Formula & Space group & Case & experimental value & Functional & Remark & Result \\
\hline
SnNbS$_2$Se$_2$ & - & sheet, keeping the VSnS$_2$Se$_2$ lattice & - & DFT (PBE) & - & DOS within ~0.2 eV of E$_F$ 0.451 states/eV per atom \\
half-Heusler ScPdSb & F-43m & +1.5% biaxial strain in the (110) plane & - & DFT (PBEsol) & - & average volume per atom 21 Å3/atom \\
ReMoS$_2$Se$_2$ & Cm, #8 & (100) in-plane biaxial strain of +1% & - & PBE+D3(BJ) & - & unit-cell parameter a 12.36 Å; lattice constant b 3.197 Å; unit-cell parameter c 5.683 Å; mass density 7.553 g/cm^3; average nearest-neighbor distance ⟨d$_{NN}$⟩ 2.425 Å; shortest Se–neighbor distance in the first coordination shell 2.528 Å \\
Be$_3$Na$_2$S$_4$ & P$\bar{6}$m2, #187 & (0001) in-plane biaxial strain of +2.4% & - & DFT (PBE) & - & total energy per atom referenced to zero strain 11.45 meV atom⁻¹; mean in-plane normal stress in the tension-positive convention 3.571 GPa \\
ZnMgSiGeO$_6$ & R3, #146 & - & - & rigid-ion Morse (force field) & - & average volume per atom 9 Å3/atom \\
SnZn$_4$SiO$_8$ & I$\bar{4}$, #82 & keeping the Zn$_4$GeSiO$_8$ lattice & - & DFT-LDA & - & average electron effective mass 0.27 m₀ \\
Zn$_3$MgO$_4$ & R3m, #160 & -2% uniaxial strain parallel to [1$\bar{1}$00] & - & MACE-MPA-0+D3(BJ) (machine-learned potential) & - & average volume per atom 12 Å3/atom \\
LiAg$_2$Cl$_2$Br & P3m1, #156 & (0001) in-plane biaxial strain of +1.5% & - & PET-MAD-S 1.6+D3(BJ) (machine-learned potential) & - & average volume per atom 21 Å3/atom \\
ZnHgS$_2$ & P3m1, #156 & keeping the HgZnSe$_2$ lattice & - & DFT-LDA & - & lowest zone-center optical phonon frequency (negative if imaginary) 44.26 1/cm \\
ScInAlN3 & P-3m1 & - & - & DFT (PBE) & - & C13 85.90 GPa; C33 428.4 GPa; C44 116.0 GPa; VRH Poisson's ratio 0.241; speed of sound (longitudinal, polycrystalline) 7.938 km s⁻¹; aggregate shear-wave velocity V$_S$ 4.637 km s⁻¹ \\
ReTiW$_2$S$_8$ & P3m1, #156 & -2% uniaxial strain parallel to [11$\bar{2}$0] & - & PBE+D3(BJ) & - & total energy per atom referenced to zero strain 4.033 meV atom⁻¹; uniaxial stress (tension positive) -3.500 GPa \\
CoBiS$_3$ & P4mm, #99 & +1% uniaxial strain parallel to [001] & - & DFT (PBEsol) & - & DOS within ~0.2 eV of E$_F$ 0.775 states/eV per atom; total energy per atom referenced to zero strain 0.138 meV atom⁻¹; uniaxial stress (tension positive) 0.324 GPa \\
SiGe & Imm2, #44 & (001) in-plane biaxial strain of -2% & - & DFT (PBE) & - & distance from Si to its farthest first-shell neighbor 2.429 Å; out-of-plane strain normal to (001) 0.976 % \\
In$_4$SiGe$_3$O$_{14}$ & R$\bar{3}$m, #166 & -3% uniaxial strain parallel to [1$\bar{1}$00] & - & DFT-LDA & doubtful & hole conductivity effective mass (directional harmonic mean) 2.197 m₀ \\
Ta$_3$Hf$_2$C$_5$ & R$\bar{3}$m, #166 & - & - & PET-OMat-S (machine-learned potential) & without LO-TO splitting & maximum zone-center phonon frequency (no LO-TO splitting) 669 1/cm \\
RbCsCl$_2$ & P$\bar{3}$m1, #164 & - & - & DFT (r2SCAN) & - & calculated band gap E$_g$ 5.5 eV \\
WVNb$_3$C$_5$ & R3m, #160 & - & - & DFT (PBEsol) & - & average volume per atom 10 Å3/atom \\
GeSiO$_4$ & I$\bar{4}$, #82 & (001) in-plane biaxial strain of -1% & - & DFT (PBEsol) & doubtful & average nearest-neighbor distance ⟨d$_{NN}$⟩ 1.661 Å \\
CdZnAsCl & P$\bar{6}$m2, #187 & - & - & PW91 & - & average volume per atom 26 Å3/atom \\
Sc$_4$GeAlC$_2$ & P$\bar{6}$m2, #187 & +3% uniaxial strain parallel to [0001] & - & DFT (PBE) & - & DOS within ~0.2 eV of E$_F$ 0.451 states/eV per atom; total energy per atom referenced to zero strain 8.423 meV atom⁻¹; uniaxial stress (tension positive) 5.175 GPa \\
TiHf$_3$O$_8$ & P$\bar{4}$3m, #215 & - & - & DFT (PBEsol) & - & lowest zone-center optical phonon frequency (negative if imaginary) 102.0 1/cm; ε$_∞$ (isotropic average) 5.557; direction-averaged n(0) 2.357; extraordinary minus ordinary refractive index 0.000 \\
Sc$_2$CO & R$\bar{3}$m, #166 & (0001) in-plane biaxial strain of +0.8% & - & DFT-LDA & - & DOS within ~0.2 eV of E$_F$ 0.077 states/eV per atom \\
PdNi3SiGe3 & Pm & +2.25% shear strain between [001] and [010] & - & DFT (PBEsol) & - & DOS within ~0.2 eV of E$_F$ 0.308 states/eV per atom; total energy per atom referenced to zero strain 1.678 meV atom⁻¹; shearing stress (τ) 1.778 GPa \\
elemental manganese & Fm$\bar{3}$m, #225 & 6 GPa & Mn (I-43m) at ambient pressure: volume 12.20 Å³/atom (diffraction) & AM05 & doubtful & average volume per atom 10 Å3/atom \\